Calculated properties

| compound | symmetry | case | theory | remark | net magnetization [μB per atom] | experiment |
|---|---|---|---|---|---|---|
| Sn2CoAgNi4 | #160 | - | GGA-PBEsol | - | 0.11 | - |
| FeMn2Te3 | #167 | at 4 GPa | GGA-PBE | - | 1.05 | - |
| C14 Laves phase Fe2Zr | - | at 4.5 GPa | LDA (VWN) | - | 0.87 | Fe2Zr (Fd-3m) at ambient pressure: saturation moment per atom = 1.153 μB (single crystal, 4.2 K, saturation magnetization) |
| Co2SiGe | #123 | - | DFT-LDA | - | 0.18 | - |
| VTi2Li6F18 | #147 | - | PBE+U | - | 0.04 | - |
| NiCl2 | #164 | at 3 GPa | DFT-LDA | - | 0.67 | - |
| Fe8Co7Ni | P4/mmm | - | WC | - | 2.17 | - |
| Al7CoBi4O18 | #3 | - | PBE+U | - | 0.00 | - |
| VSiCSn | #156 | - | GGA-PBE | - | 0.79 | - |
| Re2S3Te | P3m1 | - | r²SCAN | - | 0.10 | - |
| calcite-type MnCO3 | - | -3% biaxial strain in the (0001) plane | GGA-PBE | - | 0.00 | - |
| Al2Ni9Pd | #123 | -1% biaxial strain in the (001) plane | GGA-PBE | doubtful | 0.23 | - |
| TiFe2PbO6 | #146 | on the lattice of BaFe2TiO6 | GGA-PBEsol | - | 0.00 | - |
| AlCo | #194 | - | DFT-LDA | - | 0.19 | - |
| ZnMn2CdTe4 | #8 | +2% biaxial strain in the (001) plane | PBE+U | - | 1.25 | - |
| CrInNa2O4 | #12 | -1.5% biaxial strain in the (001) plane | GGA-PBE | - | 0.38 | - |
| CdMnTe2 | Cm | +0.75% uniaxial strain along [010] | GGA-PBEsol | - | 0.00 | - |
| GaCrMnO4 | #74 | - | PBE+U | - | 1.14 | - |
| Sn4Co3SrO12 | #204 | - | PBE+U | - | 0.15 | - |
| Ni3Co3FeMn | #115 | at 12 GPa | SCAN | - | 1.61 | - |
| HfCoSi | F-43m | - | revPBE | - | 0.25 | - |
| NaCl-type TmP | - | - | GGA-PBEsol | doubtful: the cells may be in different spin or electronic states, so their differences needn't come from the stated change | 0.81 | - |
| TaMnB2 | Amm2 | +1.5% biaxial strain in the (010) plane | r²SCAN | - | 0.57 | - |
| YGdN2 | #187 | at 15 GPa | revPBE | - | 1.75 | - |